Calculated properties

Task: estimate the HSE06 result for the Y_Ca defect (8-fold site) in Ca4IrO6 in R-3c (1 of 16 replaced).
Answer: calculated maximum gap around the Fermi energy 2.713 eV, calculated energy gap between occupied and unoccupied states 0.260 eV, total spin moment per cell 3 μB and maximum local spin moment 0.557 μB

Q: What does revPBE0 give for the Sn_i⁰ defect in SnGe2Si5 in P-42m (supercell size: 32 atoms)?
A: The calculated maximum gap around the Fermi energy is 0.699 eV and the calculated energy gap between occupied and unoccupied states is 0.000 eV.

Task: estimate the GW (G₀W₀@r2SCAN) result for NaLiSiH6 in P312.
Answer: calculated maximum gap around the Fermi energy 4.832 eV and calculated energy gap between occupied and unoccupied states 4.832 eV

Task: estimate the HSE06 result for a neutral Br vacancy in rock-salt KBr in Fm-3m (54-atom cell).
Answer: calculated maximum gap around the Fermi energy 4.329 eV, calculated energy gap between occupied and unoccupied states 0.775 eV, total spin moment per cell 1 μB and maximum local spin moment 0.008 μB
As measured, undoped KBr (rock salt, Fm-3m) has a band gap of 7.4 eV (mostly low-temperature values).

Q: What does r2SCAN+rVV10 give for SbSeI in Pnma?
A: The calculated maximum gap around the Fermi energy is 1.631 eV and the calculated energy gap between occupied and unoccupied states is 1.631 eV.
Measurements on SbSeI (Pnma) find a band gap of 1.7 eV (powder, diffuse reflectance).

Q: What does HSE06 give for the Hf_Ga defect in alpha-Ga2O3 (1 of 16 replaced)?
A: The calculated maximum gap around the Fermi energy is 4.247 eV and the calculated energy gap between occupied and unoccupied states is 0.000 eV.
In experiments on undoped Ga2O3 (α, corundum, R-3c), the band gap is 5.1 eV.

Q: What does HISS+SOC give for the As_Ga⁰ defect (site 1 of 4) in In3Ga4AsSb6 in P1 (supercell size: 28 atoms)?
A: The calculated maximum gap around the Fermi energy is 0.396 eV and the calculated energy gap between occupied and unoccupied states is 0.396 eV.

Task: estimate the MS2 result for H2CoSO5 in C2/c.
Answer: calculated maximum gap around the Fermi energy 2.147 eV and calculated energy gap between occupied and unoccupied states 2.147 eV

Task: estimate the r2SCAN+D4 result for a neutral F vacancy in Rb2MgCdF6 in Fm-3m (30-atom cell).
Answer: calculated maximum gap around the Fermi energy 3.723 eV and calculated energy gap between occupied and unoccupied states 0.524 eV

Q: What does GW (G₀W₀@HSE06) give for SnSi15 in Pmm2?
A: The calculated maximum gap around the Fermi energy is 0.856 eV and the calculated energy gap between occupied and unoccupied states is 0.856 eV.

Q: What does HSE06 give for the In_Al defect in CaAl2B2O7 in R32 (1 of 8 replaced)?
A: The calculated maximum gap around the Fermi energy is 5.998 eV and the calculated energy gap between occupied and unoccupied states is 5.998 eV.

Q: What does HSE06 give for a neutral H interstitial in BaScCuTe3 in Cmcm (36-atom cell)?
A: The calculated maximum gap around the Fermi energy is 0.815 eV and the calculated energy gap between occupied and unoccupied states is 0.000 eV.